[r2SCAN] Ca2PtSi (P21/m, monoclinic): density of states within about 0.4 eV of the Fermi level = 0.463 states/eV per atom
[HSE06] BC7K8 (P1, triclinic), middle impurity pair: calculated widest gap near the Fermi level = 1.767 eV, calculated gap between filled and empty levels = 1.767 eV, net spin moment of the cell = 2 μB, largest spin moment on one atom = 0.169 μB, interaction energy of the pair (negative for attraction) = -0.003 eV
[rVV10] S3Sb2 (P21/c, monoclinic), 2D slab, 2-layer slab: calculated band gap = 1.46 eV [measured: bulk S3Sb2 (orthorhombic stibnite, Pnma): band gap = 1.7 eV (single crystal, optical absorption)]
[r2SCAN+rVV10] TaNi3 (P63/mmc), neutral Ta vacancy, 24-atom cell, Ni-rich: formation energy = 1.57 eV
[PBEsol] ordered SnS0.25Se1.75, Bi-on-Se substitution (site 7 of 7) in a sheet, 1 out of 21 (remark: doubtful): substitution energy = 1.56 eV
[OFR2] Al4AsGaSb4 (R3m, rhombohedral), P-on-Sb substitution (site 3 of 4), 1 out of 28 (remark: doubtful: it includes the strain energy of another functional's geometry): substitution energy = -0.69 eV
[HISS] Nb2O7Sr3 (I4/mmm, tetragonal), vanadium-on-Nb substitution, 1 out of 4: density of states within about 0.4 eV of the Fermi level = 0.049 states/eV per atom, spin polarisation near the Fermi level = -5.26 %, net spin moment of the cell = 3.167 μB, largest spin moment on one atom = 2.264 μB
[PBEsol] A15 AuNb3, In-on-Au substitution, 1 out of 8: substitution energy = 0.44 eV
[HSE06] Cd3ZnS3Se (Cm): calculated widest gap near the Fermi level = 1.959 eV, calculated gap between filled and empty levels = 1.959 eV
[PET-OMat-S (machine-learned potential)] Ge2SbS3 (P21/m) (remark: doubtful: it includes the strain energy of another functional's geometry): formation energy = -0.14 eV per atom
[PET-OMat-S (machine-learned potential)] MgZnGe2P4 (I-4): volume = 21.5 Å³ per atom
[LDA] SSeTe2Zr2 (Pm, monoclinic), 2D slab, layer number N = 1 (remark: doubtful): work function = 5.09 eV